As measured, Sb4S3Se3 (alloy, Pnma) has a band gap of 1.33 eV (nanostructure, optical absorption). When Sb4S3Se3 in Pmc2_1, No. 26 is calculated with HSE06@PBE, the computed Eg (direct) is 1.412 eV.